Calculated properties

Experiment gives unstrained Ti2N (P42/mnm) a volume of 12.37 Å³/atom (diffraction). When ε-Ti2N (P42/mnm) (-0.8% biaxial strain in the (001) plane) is calculated with GFN1-xTB (tight binding), the volume is 12.2 Å³ per atom.